* SnF3 (Fm-3m): DFT-r2SCAN cell volume per atom 21 Å³ per atom
* hexagonal Y2Ni12Ge7 (P-6): DFT-r2SCAN cell volume per atom 13 Å³ per atom
* Na5Ni9O16 (P2/m): r2SCAN+U cell volume per atom 10 Å³ per atom
* tetragonal Ti2V2Co (I4/mmm): DFT-r2SCAN cell volume per atom 14 Å³ per atom
* CuAl2AsSe2 (I-4m2): r2SCAN+rVV10 cell volume per atom 22 Å³ per atom
* cubic cadmium selenate (F-43m): DFT-r2SCAN cell volume per atom 27 Å³ per atom
* tetragonal La4BiTe3 (I4/mmm): DFT-r2SCAN cell volume per atom 35 Å³ per atom
* orthorhombic tantalum oxyphosphate (Pnma), spin-unpolarized: r2SCAN+U+rVV10 cell volume per atom 15 Å³ per atom [expt.: TaO(PO4) (P21/c): volume 14.08 Å³/atom (diffraction)]